| compound | space group | case | lab value | method | remark | result |
|---|---|---|---|---|---|---|
| TiPd2In | Fm-3m | - | - | r²SCAN-L | - | density of electronic states g(E) within roughly 0.2 eV on either side of the Fermi level 0.860 states/eV per atom; average Fermi velocity 3.132 10⁵ m/s |
| ZrTiFe2 | P4/mmm | - | - | PET-OMat-S (machine-learned potential) | without LO-TO splitting | highest phonon wavenumber at q = 0 (without LO–TO splitting) 327 cm⁻¹ |
| triclinic CsGeTeS$_{2}$ | P1 | - | - | r²SCAN+D3(BJ)-ATM | doubtful: it includes the strain energy of another functional's geometry | enthalpy of formation -0.72 eV/atom |
| orthorhombic BaCo$_{2}$As$_{2}$ | Fmmm | - | - | DFT-r2SCAN | - | mean atomic volume 19.3 A^3/atom |
| RbMgBi | P4/nmm | - | - | DFT-r2SCAN | - | enthalpy of formation -0.62 eV/atom |
| orthorhombic FeMn$_{2}$Pt$_{2}$Ni$_{4}$ | Immm | - | - | DFT-PBEsol | not the ground state | magnetic moment 1.11 Bohr magnetons per atom |
| cubic ZrNiCuAl | F$\bar{4}$3m | - | - | PET-OMat-S (machine-learned potential) | - | mean atomic volume 14.7 A^3/atom |
| tetragonal MgHg$_{3}$S$_{4}$ | I$\bar{4}$2m | - | - | DFT-PBEsol | - | Debye temperature derived from elastic moduli 183.7 K |
| cubic Zn$_{2}$Sc$_{6}$O | Fm$\bar{3}$m | - | - | MACE-MPA-0 (machine-learned potential) | - | bulk elastic modulus 73 GPa |
| tetragonal CaCu$_{2}$In | P4/mmm | - | - | GAM | - | elastic tensor component C$_{13}$ 38.44 GPa; elastic tensor component C$_{33}$ 64.05 GPa; elastic tensor component C$_{44}$ 37.84 GPa; Poisson's ratio from the Hill-averaged bulk and shear moduli 0.253; speed of sound (longitudinal, polycrystalline) 3.924 km s⁻¹; polycrystalline transverse sound velocity 2.258 km s⁻¹ |
| tetragonal Cu$_{2}$InBSe$_{4}$ | I$\bar{4}$ | - | - | evGW0@r²SCAN | - | calculated smallest valence-to-conduction band gap at the same k-point 1.410 eV |
| B19 WIr | - | - | - | PET-OMAD-S (machine-learned potential) | - | enthalpy of formation -0.31 eV/atom |
| hexagonal Nb$_{2}$TiAlC$_{2}$ | P6$_{3}$mc | - | - | MS2 | - | density of electronic states g(E) within roughly 0.4 eV on either side of the Fermi level 0.317 states/eV per atom |
| tetragonal Ba$_{2}$ZnIn | P4/mmm | - | - | DFT-PBEsol | - | mean atomic volume 34.5 A^3/atom |
| hexagonal WSi2 | P6222 | - | WSi2 (I4/mmm): Poisson's ratio = 0.14, Debye temperature = 715 K | DFT-PBEsol | - | elastic tensor component C$_{44}$ 145.8 GPa; Poisson's ratio from the Hill-averaged bulk and shear moduli 0.226; speed of sound (longitudinal, polycrystalline) 6.689 km s⁻¹; polycrystalline transverse sound velocity 3.982 km s⁻¹; Debye temperature derived from elastic moduli 553.5 K |
| orthorhombic Ca$_{2}$PtP | Amm2 | - | - | DFT-PBEsol | - | bulk elastic modulus 63 GPa |
| rhombohedral AlBN$_{2}$ | R3m | at 5 GPa | - | DFT-r2SCAN | without LO-TO splitting | highest phonon wavenumber at q = 0 (without LO–TO splitting) 1183 cm⁻¹ |
| BeAu2 | I4/mmm | - | - | LAK | - | enthalpy of formation 0.00 eV/atom |
| monoclinic Te$_{4}$Sb$_{3}$AsCl$_{4}$ | Cm | - | - | PET-MAD-S 1.6+D3(BJ) (machine-learned potential) | - | enthalpy of formation -0.49 eV/atom |
| cubic RuRhGaGe | F$\bar{4}$3m | - | - | DFT-PBEsol | - | Debye temperature derived from elastic moduli 361.4 K |
| tetragonal Ru$_{2}$Ga$_{3}$ | I4/mmm | +0.75% axial strain in the [100] direction | - | DFT-PBEsol | - | mean atomic volume 13.7 A^3/atom |
| w-BN | P6$_{3}$mc | -3% axial strain in the [11$\bar{2}$0] direction | unstrained BN (phase not stated): band gap = 6.0 eV (indirect) | GW (G0W0 from PBEsol) | - | calculated VBM–CBM gap 6.47 eV |
| tetragonal AlNO$_{4}$ | I$\bar{4}$ | - | - | r²SCAN+D4 | - | calculated smallest valence-to-conduction band gap at the same k-point 7.254 eV |
| NiAs-type MgO | - | - | MgO (Fm-3m): band gap = 7.8 eV | r²SCAN0 | - | calculated smallest valence-to-conduction band gap at the same k-point 7.556 eV |
| MnP-type WP | Pnma | - | - | PET-OMAD-S (machine-learned potential) | without LO-TO splitting | highest phonon wavenumber at q = 0 (without LO–TO splitting) 424 cm⁻¹ |
| tetragonal LaTi$_{2}$Ga$_{2}$ | I4/mmm | - | - | WC | - | magnetic moment 0.34 Bohr magnetons per atom |
| cubic ReO3 | Pm-3m | +0.5% uniaxial strain along [111] | - | DFT-r2SCAN | - | ρ$_{0λ}$ within the basal plane 13.12 10⁻¹⁶ Ω m²; ρ × λ parallel to the c axis 12.84 10⁻¹⁶ Ω m²; E$_{strained}$ − E$_{unstrained}$ 0.212 meV atom⁻¹; axial stress under uniaxial loading (tensile positive) 1.024 GPa |
| tetragonal SrAgSCl | P4/nmm | -2.4% axial strain in the [001] direction | - | DFT-r2SCAN | - | E$_{strained}$ − E$_{unstrained}$ 1.614 meV atom⁻¹; axial stress under uniaxial loading (tensile positive) -0.905 GPa |
| tetragonal SrZn$_{2}$GaSi | I4mm | - | - | HSE12s | - | calculated VBM–CBM gap 0.00 eV |
| monoclinic Li$_{2}$HgGeS$_{2}$Te$_{2}$ | C2 | - | - | MACE-MPA-0 (machine-learned potential) | - | bulk elastic modulus 24 GPa |
| tetragonal Mg$_{2}$ScNi$_{3}$ | P4/mmm | - | - | DFT-r2SCAN | - | enthalpy of formation -0.22 eV/atom |
| CuIn2AsSe2 | I-4m2 | +3% biaxial strain in the (001) plane, other dimensions held | - | BEEF-vdW | without LO-TO splitting | highest phonon wavenumber at q = 0 (without LO–TO splitting) 190 cm⁻¹ |